formula & symmetry & system & method & remark & volume [Å³/atom] & expt. \\
\hline
Ni7Cu2 & P-31m, trigonal & 12 GPa & GGA-PBEsol & - & 10.1 & - \\
Nb2Mo2CN3 & P3m1, trigonal & - & GGA-PBEsol & - & 10.4 & - \\
KZn2I5 & C2, monoclinic & - & HSE06 hybrid DFT & - & 43.6 & - \\
N2Se3O2 & C2/c, monoclinic & - & rev-vdW-DF2 & - & 18.0 & - \\
TiPdAu & I4mm, tetragonal & - & r2SCAN meta-GGA & - & 16.0 & - \\
gadolinium trihydride & P63/mmc, hexagonal & -1% equibiaxial strain in (0001) & PET-OMat-S (machine-learned potential) & - & 9.9 & unstrained GdH3 (P-3c1): volume = 10.13 Å³/atom (diffraction) \\
ZrV2 & P6/mmm & - & SevenNet-l3i5 (machine-learned potential) & doubtful: it relaxed to a cell whose proportions differ from the given one's by over 8% & 17.4 & ZrV2 (Fd-3m): volume = 17.23 Å³/atom (diffraction) \\
In4Bi & P-3m1, trigonal & - & r2SCAN meta-GGA & - & 27.9 & - \\